{"compound": "ordered W0.25Mo0.75", "space_group": "C2/m, #12", "method": "HSE03", "volume [Å³ per atom]": 15.5}
{"compound": "VTa", "space_group": "P4/nmm, #129", "method": "HSE06 hybrid DFT", "electronic DOS in a window of about ±0.2 eV centered on the Fermi energy [states/eV per atom]": 1.133, "average v_F [10⁵ m/s]": 4.502}
{"compound": "Cd4MgZnSe5Te", "space_group": "Cm, #8", "system": "biaxially strained by -2% in the (001) plane", "method": "r²SCAN0+SOC", "volume [Å³ per atom]": 27.6}
{"compound": "Mg2ScNi3", "space_group": "P4/mmm", "method": "DFT-LDA", "electronic DOS in a window of about ±0.2 eV centered on the Fermi energy [states/eV per atom]": 0.582}
{"compound": "VW2MoSi8", "space_group": "Cmmm, #65", "method": "PET-OMat-S (machine-learned potential)", "Hill shear modulus [GPa]": 155.1, "aggregate Young's modulus Y (VRH) [GPa]": 370.0, "Hill-averaged Poisson ratio": 0.193, "longitudinal acoustic velocity (polycrystalline average) [km/s]": 7.322, "polycrystalline transverse sound velocity [km/s]": 4.516, "Debye temperature derived from elastic moduli [K]": 623.6}
{"compound": "HfMo2O8 (hafnium molybdate)", "space_group": "P-3m1, #164", "system": "biaxially strained by -1.2% in the (0001) plane", "method": "HSE06+D3", "lowest optical-branch frequency at the BZ center (negative for an imaginary mode) [cm-1]": 28.45}
{"compound": "Sc2S2Se", "space_group": "Immm, #71", "method": "WC", "ΔE_f [eV atom⁻¹]": -1.99}
{"compound": "ordered PbS0.8Se0.2", "space_group": "C2/m, #12", "system": "same cell size and shape as Ca5S4Se", "method": "r2SCAN meta-GGA", "remark": "without LO-TO splitting", "highest Γ-point phonon frequency [cm-1]": 258}
{"compound": "Ru2PtAl3", "space_group": "Cmmm, #65", "system": "P = 1.5 GPa", "method": "PET-OMAD-S (machine-learned potential)", "lowest optical-branch frequency at the BZ center (negative for an imaginary mode) [cm-1]": 115.6}
{"compound": "BNbO4", "space_group": "F-43m, #216", "system": "biaxially strained by +2% in the (001) plane", "method": "DFT (PBEsol)", "lowest optical-branch frequency at the BZ center (negative for an imaginary mode) [cm-1]": 69.21, "average high-frequency dielectric constant": 2.841, "long-wavelength index of refraction (isotropic average)": 1.685, "extraordinary minus ordinary refractive index": -0.036}
{"compound": "CaMgVI6", "space_group": "P312, #149", "system": "biaxially strained by +2% in the (0001) plane", "method": "rVV10", "net magnetic moment μ [μB/atom]": 0.33}
{"compound": "Ge5Si3", "space_group": "R3m", "method": "HSE06 hybrid DFT", "calculated electronic band gap [eV]": 1.04}
{"compound": "Ca3Cd", "space_group": "Pm-3m, #221", "method": "DFT-LDA", "remark": "doubtful", "average v_F [10⁵ m/s]": 2.752}
{"compound": "Sr2PtCuAs2", "space_group": "P-6m2, #187", "method": "r2SCAN meta-GGA", "ΔE_f [eV atom⁻¹]": -1.06}
{"compound": "ordered Cs0.5Rb0.5H", "space_group": "R3m, #160", "method": "mBEEF", "ΔE_f [eV atom⁻¹]": -0.28}
{"compound": "MnPtCu2", "space_group": "I4/mmm, #139", "system": "uniaxial strain ∥ [110]: +4.5%, transverse dimensions constant", "method": "HSE06 hybrid DFT", "electronic DOS in a window of about ±0.2 eV centered on the Fermi energy [states/eV per atom]": 0.272, "electron spin polarization in an energy window around E_F [%]": -22.80, "maximum atom-resolved spin moment [μ_B]": 4.425, "strain energy [meV/atom]": 17.89, "applied uniaxial stress (σ > 0 for tension) [GPa]": 8.542}
{"compound": "IrPtSn4", "space_group": "P4/mmm, #123", "system": "biaxially strained by -1.6% in the (001) plane", "method": "PET-OMat-S (machine-learned potential)", "lowest optical-branch frequency at the BZ center (negative for an imaginary mode) [cm-1]": 75.51}
{"compound": "SiC (silicon carbide)", "space_group": "Cmmm, #65", "system": "biaxially strained by +0.8% in the (001) plane", "measured": "unstrained SiC (R3m): volume = 10.33 Å³/atom (diffraction)", "method": "r²SCAN+D3(BJ)", "volume [Å³ per atom]": 14.5}
{"compound": "VNb2", "space_group": "I4/mmm, #139", "method": "optB88-vdW", "volume [Å³ per atom]": 16.6}
{"compound": "WTaAl2", "space_group": "Cmmm, #65", "method": "SCAN", "electronic DOS in a window of about ±0.2 eV centered on the Fermi energy [states/eV per atom]": 0.567, "average v_F [10⁵ m/s]": 5.824}
{"compound": "HfZrB4", "space_group": "Pmma", "system": "2 + 2 superlattice", "method": "HSE06 hybrid DFT", "electronic DOS in a window of about ±0.4 eV centered on the Fermi energy [states/eV per atom]": 0.082}
{"compound": "Cd5Hg2S6Se", "space_group": "Imm2, #44", "system": "uniaxial strain ∥ [100]: +2%, transverse dimensions constant", "method": "HSE06 hybrid DFT", "average distance from each atom to its closest neighbor [Å]": 2.578, "distance from selenium to the closest atom in its first coordination shell [Å]": 2.655, "distance from selenium to the furthest atom in its first coordination sphere [Å]": 2.670}
{"compound": "CaYPt2", "space_group": "Fm-3m, #225", "method": "r2SCAN meta-GGA", "room-temperature resistivity [μΩ-cm]": 6.6}
{"compound": "CaC2-type barium peroxide", "measured": "highest zone-centre phonon = 843 cm⁻¹ (powder, Raman)", "method": "r2SCAN meta-GGA", "remark": "without LO-TO splitting", "highest Γ-point phonon frequency [cm-1]": 911}